Computed values

| Formula | Symmetry | Case | Method | Remark | Result | experiment |
|---|---|---|---|---|---|---|
| Hg3Zn3Se4Te2 | Cm | - | PET-OMat-S+D3(BJ) (machine-learned potential) | - | volume 27.8 Å³/atom | - |
| cubic perovskite FeSrO3 | - | (110) plane strained biaxially by -3% | r2SCAN | - | density of states within about 0.2 eV of the Fermi level 0.180 states/eV per atom; spin polarisation near the Fermi level -9.83 %; largest spin moment on one atom 3.086 μB; energy relative to the unstrained cell 22.59 meV/atom; mean in-plane stress, positive in tension -11.33 GPa | unstrained FeSrO3 (cubic perovskite, Pm-3m): ordered moment = 2.96 μB (single crystal, for Fe, 2 K, single-crystal neutron diffraction) |
| monoclinic Ga3AlP2Sb2 | C2, #5 | - | r2SCAN | - | lowest optical phonon at the zone centre (negative if imaginary) 77.54 cm⁻¹; mean electronic relative permittivity 11.35; long-wavelength refractive index (mean over directions) 3.369 | - |
| cubic barium iridium nickel oxide Ba2IrNiO6 | Fm-3m, #225 | (001) plane strained biaxially by +3% | r2SCAN | doubtful: two programs disagree under PBEsol | net magnetic moment 0.50 μB/atom | - |
| rhombohedral Ba4N2HCl | R-3m, #166 | - | PBE0 | - | calculated smallest direct gap 2.760 eV; shear modulus (Hill average) 20.11 GPa; Young's modulus (Hill average) 51.43 GPa; elastic constant C11 69.72 GPa; elastic constant C12 28.36 GPa; elastic constant C13 22.02 GPa | - |
| MoCo3 | P63/mmc | on the lattice of MoRh3 | r2SCAN | doubtful | density of states within about 0.2 eV of the Fermi level 1.671 states/eV per atom; spin polarisation near the Fermi level 0.77 %; largest spin moment on one atom 1.599 μB | - |
| trigonal Zn3Se2Te | P3m1, #156 | - | r2SCAN | - | density 5.410 g/cm³; mean distance to the nearest neighbour 2.481 Å; lattice constant a 4.117 Å; lattice constant c 10.07 Å; mean distance from the Zn site to its 4 nearest neighbours 2.522 Å | - |
| rhombohedral tungsten titanium vanadium carbide WTi2VC4 | R3m, #160 | - | TM | - | density of states within about 0.2 eV of the Fermi level 0.419 states/eV per atom | - |